revPBE+D3 run on AuBe5-type ZrNi5 (F-43m) finished: Zr spin magnetic moment ms = 0.01 μB, Ni spin magnetic moment ms = 0.24 μB
vdW-DF3-opt2 run on C15 ZrCo2 (Fd-3m) finished: Zr spin magnetic moment ms = 0.00 μB, Co spin magnetic moment ms = 0.00 μB
PBE run on CsCl-type CoZr finished: Zr spin magnetic moment ms = 0.08 μB, Co spin magnetic moment ms = 1.03 μB
PBEsol run on L12 AlZr3 finished: Zr spin magnetic moment ms = 0.00 μB
HSE06+D3 run on ZrAu2 (I4/mmm) finished: Zr spin magnetic moment ms = 0.22 μB
HSEsol run on MgCu2-type Fe2Zr finished: Zr spin magnetic moment ms = 0.92 μB, Fe spin magnetic moment ms = 2.94 μB; vs lab value: ordered moment 0.32 μB (for Zr, opposite to the moments of iron, at 4.2 K, by polarised neutron diffraction, on a single crystal), ordered moment 1.56 μB (MgCu2 type, for Fe)
r2SCAN0 run on CoZr2 (#140) finished: Zr spin magnetic moment ms = 0.32 μB, Co spin magnetic moment ms = 1.83 μB
r2SCAN-L run on ZrCl3 (#193) finished: Zr spin magnetic moment ms = 0.00 μB